Calculated properties

| formula | space group | system | method | remark | result | measured |
|---|---|---|---|---|---|---|
| scheelite-type CaMoO4 | I41/a | - | r2SCAN50 | - | computed direct band gap 8.160 eV | band gap = 4.5 eV (tetragonal scheelite, single crystal, optical absorption) |
| rhombohedral Hg2Zn3Se4Te | R3m, No. 160 | P = 4 GPa | BEEF-vdW | - | atomic volume 26.2 Å³ per atom | - |
| monoclinic In2BNP2 | Cm, No. 8 | - | PET-MAD-S 1.6 (machine-learned potential) | - | modulus of rigidity (Hill average) 53.53 GPa; Young's modulus E in the Hill approximation 136.9 GPa; Hill-averaged Poisson ratio 0.279; longitudinal sound speed in the polycrystalline material 5.817 km s⁻¹; transverse sound velocity vt of the polycrystalline aggregate 3.223 km s⁻¹; elastic Debye temperature θD 415.8 K | - |
| Cs2CaCd2Se4 | C2/m | -3% biaxial strain in the (010) plane | PET-OMAD-S (machine-learned potential) | - | E_strained − E_unstrained 8.232 meV atom⁻¹; avg. in-plane stress (+ = tension) -1.472 GPa | - |
| rhombohedral CaMgTe2 | R-3m, No. 166 | - | LDA | - | hole eff. mass (directional harmonic avg.) 0.313 m₀; modulus of rigidity (Hill average) 28.52 GPa; Young's modulus E in the Hill approximation 71.63 GPa; elastic stiffness c11 84.57 GPa; elastic stiffness c12 28.86 GPa | - |
| tetragonal MnPt8 | I4/mmm, No. 139 | +4.5% [100]/[001] shear strain | r2SCAN+rVV10 | - | magnetic moment 0.58 μB/atom | - |
| monoclinic K2Na2Cu4Te3Se | Cm, No. 8 | - | HSE06 | - | maximum zone-centre vibrational frequency of the computational cell 199.7 1/cm; mixing enthalpy with respect to P-3m1 KNaCu2Te2 and P-3m1 KNaCu2Se2 9.732 meV atom⁻¹ | - |
| orthorhombic Cu2GeS3 (copper germanium sulfide) | Cmc21, No. 36 | - | PBEsol | - | lowest q = 0 optical phonon frequency ν_opt (minus sign if imaginary) 61.92 1/cm; average lattice thermal conductivity at 300 K 9.818 W/m-K; lattice thermal conductivity (κxx + κyy + κzz)/3 at 300 K with one isotope per element 9.944 W/m-K | Cu2GeS3 (high-temperature modification, F-43m): thermal conductivity = 1.2 W/(m K) (sample with excess S) |
| orthorhombic SrLuCuS3 | Cmcm, No. 63 | - | PBEsol | - | formation energy from the elements -1.73 eV per atom | - |
| CuSnSb | Pmn21 | - | HSE12s | - | density of states within about 0.2 eV of the Fermi energy 0.356 states/eV per atom | - |
| rhombohedral Cd3Mg2Se5 | R3m, No. 160 | +1.2% [1-100]/[11-20] shear strain | PBEsol | - | computed energy gap 0.92 eV | - |
| cubic Co2Si3Ge | Pn-3m, No. 224 | - | LAK | doubtful | density of states within about 0.4 eV of the Fermi energy 0.310 states/eV per atom | - |
| monoclinic TiSn3S6Se2 | C2/m, No. 12 | - | PET-OMat-S (machine-learned potential) | without LO-TO splitting | highest phonon wavenumber at q = 0 (without LO–TO splitting) 314 1/cm | - |
| cubic BaCaAuP | F-43m, No. 216 | - | SevenNet-l3i5 (machine-learned potential) | - | elastic stiffness c11 69.08 GPa; elastic stiffness c12 31.03 GPa; elastic stiffness c44 -4.11 GPa | - |
| orthorhombic Ba4AsCl5 | Immm, No. 71 | - | r2SCAN | - | atomic volume 36.6 Å³ per atom | - |
| tetragonal SrZn2P2 | I4/mmm, No. 139 | - | TM | - | computed energy gap 0.20 eV | SrZn2P2 (P-3m1): band gap = 1.7 eV (powder, diffuse reflectance) |
| cubic Cs3NaTe | Pm-3m, No. 221 | - | SOGGA | - | effective mass of electrons 0.26 m₀ | - |
| rhombohedral Zr2GaN | R-3m, No. 166 | - | PBEsol | - | formation energy from the elements -1.25 eV per atom | - |
| cubic TiRh2In | Fm-3m, No. 225 | - | r2SCAN | - | mass density 9.858 g/cm3; mean distance to the closest neighbouring atom 2.722 Å; length of lattice vector a 6.285 Å; mean distance d_avg of the 8 nearest atoms from the Ti site 2.722 Å | - |
| Cs2TiI2Br4 | I4/mmm | - | r2SCAN+D3(BJ)-ATM | - | formation energy from the elements -1.82 eV per atom | - |
| cubic MgTiCuZn | F-43m, No. 216 | (110) in-plane biaxial strain of +1% | HSE06 | without LO-TO splitting | highest phonon wavenumber at q = 0 (without LO–TO splitting) 286 1/cm | - |
| PbGe3Si2N8 | R-3m | - | HSE06 | - | computed direct band gap 1.877 eV | - |
| tetragonal CaPt2Sn | P4/mmm, No. 123 | - | PET-OMat-S (machine-learned potential) | without LO-TO splitting | highest phonon wavenumber at q = 0 (without LO–TO splitting) 232 1/cm | - |
| tetragonal Ti4Cr | I4/m, No. 87 | - | CHGNet 0.3.0 (machine-learned potential) | without LO-TO splitting | highest phonon wavenumber at q = 0 (without LO–TO splitting) 202 1/cm | - |
| tetragonal MoIr | P4/mmm, No. 123 | fixed VIr cell | r2SCAN | without LO-TO splitting | highest phonon wavenumber at q = 0 (without LO–TO splitting) 219 1/cm | - |
| tetragonal TiCo2Sn | I4/mmm, No. 139 | - | PET-OMat-S (machine-learned potential) | - | atomic volume 14.1 Å³ per atom | TiCo2Sn (Fm-3m): volume = 14.02 Å³/atom (diffraction) |
| orthorhombic Ni5Ge | Cmmm, No. 65 | - | SevenNet-l3i5 (machine-learned potential) | - | atomic volume 11.2 Å³ per atom | - |
| tetragonal Hg2GeSiAs4 | I-4, No. 82 | +2% [001] uniaxial strain | B1WC | - | atomic volume 24.2 Å³ per atom | - |
| monoclinic Cd2MgZnS2Se2 | Pm, No. 6 | - | PBEsol | - | atomic volume 24.4 Å³ per atom | - |
| rhombohedral Pb5SSeTe3 | R3m, No. 160 | - | HSE06 | - | formation energy from the elements -0.34 eV per atom | - |
| monoclinic SrZnAl2O5 | C2, No. 5 | - | r2SCAN | - | formation energy from the elements -2.74 eV per atom | - |
| orthorhombic NbPS | Immm, No. 71 | - | PBEsol+SOC | - | density of states within about 0.2 eV of the Fermi energy 0.586 states/eV per atom | - |